Calculations on a 2D sheet of GeSe (germanium monoselenide) (+3% equibiaxial in-plane strain) with PET-OMAD-S (machine-learned potential) yield a lowest optical phonon at the zone centre (negative if imaginary) of 74.19 cm⁻¹.
Calculations on rock-salt yttrium monoarsenide (Fm-3m, cubic) with LDA yield a density of states within about 0.2 eV of the Fermi level of 0.115 states/eV per atom.
With PBE0@PBE, we obtain for Mg<sub>3</sub>H<sub>4</sub>O<sub>5</sub> (P-3m1, trigonal) (+2% strain along the [1-100] axis, no transverse cell relaxation) a calculated band gap of 6.62 eV.
With GFN1-xTB (tight binding), we obtain for epsilon-cobalt monosilicide ((001) biaxial strain, ε<sub>∥</sub> = +3%, ε<sub>⊥</sub> = 0) an energy relative to the unstrained cell of 25.84 meV/atom and a mean in-plane stress, positive in tension of 10.88 GPa.
Calculations on BaSrRu<sub>2</sub>O<sub>6</sub> (Amm2, orthorhombic) (uniaxial [100] strain of +2.4%) with GGA-PBEsol yield a density of states within about 0.2 eV of the Fermi level of 0.666 states/eV per atom, an energy relative to the unstrained cell of 5.364 meV/atom and a uniaxial stress, positive in tension of 5.892 GPa.
Calculations on NbSiC<sub>2</sub> (P6<sub>3</sub>mc, hexagonal) with PET-OMat-S (machine-learned potential) yield an elastic constant C44 of 41.45 GPa, a Poisson's ratio (Hill average) of 0.316, a longitudinal speed of sound in a polycrystal of 7.710 km/s, a transverse speed of sound in a polycrystal of 4.000 km/s and an elastic Debye temperature of 575.0 K.
With GFN1-xTB (tight binding), we obtain for GaAlP<sub>2</sub> (P3m1, trigonal) (under 8 GPa) a lowest optical phonon at the zone centre (negative if imaginary) of 58.74 cm⁻¹.
With PET-MAD-S 1.6 (machine-learned potential), we obtain for Sc<sub>4</sub>AlN<sub>5</sub> (Immm, orthorhombic) (+1.6% biaxial strain parallel to (010)) an energy relative to the unstrained cell of 7.722 meV/atom and a mean in-plane stress, positive in tension of 6.879 GPa.
With r²SCAN, we obtain for NaLi<sub>2</sub>NiF<sub>6</sub> (P2<sub>1</sub>/c, monoclinic) a largest spin moment on one atom of 2.210 μB.
With PET-OMAD-S (machine-learned potential), we obtain for Nb<sub>2</sub>CN (P4/mmm, tetragonal) (+0.5% biaxial strain parallel to (001)) an energy relative to the unstrained cell of 1.155 meV/atom and a mean in-plane stress, positive in tension of 3.354 GPa.
Calculations on LuGaPAs (Pmm2, orthorhombic) with PET-OMat-S (machine-learned potential) yield a volume of 26.6 Å³/atom.
Calculations on AlN (aluminium nitride) (under 10 GPa) with GGA-PBE yield a volume of 10.1 Å³/atom. Experiment gives AlN (P63mc) at ambient pressure a volume of 10.43 Å³/atom (diffraction).
Calculations on AuCuSn<sub>2</sub> (P-3m1, trigonal) (uniaxial [0001] strain of -1.5%) with optB88-vdW yield a density of states within about 0.2 eV of the Fermi level of 0.339 states/eV per atom, a mean Fermi velocity of 11.15 10⁵ m/s and a uniaxial stress, positive in tension of -1.828 GPa.
Calculations on Cs<sub>2</sub>RbI<sub>3</sub> (I4/mmm, tetragonal) with GGA-PBE yield a bulk modulus of 8 GPa.
Calculations on SrSc<sub>2</sub>TiO<sub>6</sub> (Imm2, orthorhombic) with GGA-PBEsol yield a static dielectric constant of 22.1.
With LDA, we obtain for WMoSe<sub>4</sub> (P-6m2, hexagonal) (+1.6% biaxial strain parallel to (0001)) a calculated smallest direct gap of 1.141 eV. As measured, unstrained WMoSe4 (alloy, P63/mmc) has a smallest direct gap of 1.56 eV (optical absorption at room temperature).
Calculations on LuAgS<sub>2</sub> (I4<sub>1</sub>/amd, tetragonal) (+0.8% biaxial strain parallel to (100)) with r²SCAN yield a volume of 21.3 Å³/atom.
Calculations on a 2D sheet of GaP (gallium(III) phosphide) with LDA yield an electron affinity of 4.16 eV.
Calculations on Si<sub>2</sub>GeSn (P-4m2, tetragonal) ((001) biaxial strain, ε<sub>∥</sub> = +1.5%, ε<sub>⊥</sub> = 0) with HSE yield a calculated band gap of 0.58 eV.
With GFN1-xTB (tight binding), we obtain for Ga3PAs2 (P3m1) (+0.5% biaxial strain in the (0001) plane) a volume of 23.6 Å³/atom.
With GGA-PBE, we obtain for Li<sub>2</sub>Ca<sub>2</sub>SbAs (Pmm2, orthorhombic) (uniaxial [100] strain of +2.4%) a lattice constant a of 4.293 Å, a lattice constant b of 4.433 Å, a lattice constant c of 7.673 Å, a density of 3.306 g/cm³, a mean distance to the nearest neighbour of 2.758 Å and a shortest distance from Ca to its first shell of neighbours of 3.223 Å.
Calculations on SrCoOS (Pmmm, orthorhombic) (under 6 GPa) with PET-OMat-S (machine-learned potential) (remark: doubtful: it relaxed to a cell whose proportions differ from the given one's by over 8%) yield a volume of 17.4 Å³/atom.
Calculations on MoReS<sub>3</sub>Te (P3m1, trigonal) with PBE+D3(BJ) yield a volume of 18.5 Å³/atom.
With GGA-PBEsol, we obtain for ZrSiCSn (Pmm2, orthorhombic) a density of states within about 0.2 eV of the Fermi level of 0.656 states/eV per atom and a mean Fermi velocity of 3.467 10⁵ m/s.